DFT results

As measured, CuInTe2 (I-42d) has a band gap of 1.06 eV. When chalcopyrite copper indium ditelluride (on the r2SCAN+rVV10 structure) is calculated with HSE06 with spin-orbit coupling, the theoretical direct band gap is 0.77 eV.
We ran PET-OMat, Reuss's bound at 300 K, on a structure that the potential relaxed and DFT didn't on inverse spinel magnesium thioindate (Imma, #74) and found that its B0 is 61 GPa.
We ran vdW-DF3-opt2 on CdI2-type titanium(II) chloride and found that its Ti spin magnetic moment ms is 0.00 Bohr magnetons.
When stannite-type CCoTS is calculated with HSEsol, the formation energy is -0.57 eV/atom.
We ran HSEsol on SCOC (Sr₂CuO₂Cl₂) (I4/mmm, #139) and found that its theoretical direct band gap is 3.48 eV.
Experimentally, ZrCl4 (P2/c) has a formation enthalpy of -230 kcal/mol (298 K). We ran DFT-HSE06 on zirconium(IV) chloride (ZrCl₄) (P2/c, #13) and found that its formation energy is -1.98 eV/atom.
When Rh2CuSn (Fm-3m) is measured, the volume is 14.51 Å³/atom (diffraction). When Heusler Rh₂CuSn is calculated with HSEsol, the V/N is 14.1 A^3/atom.
We ran r2SCAN+D3 on La₅Ge₃ (P6₃/mcm, #193) and found that its V/N is 30.1 A^3/atom.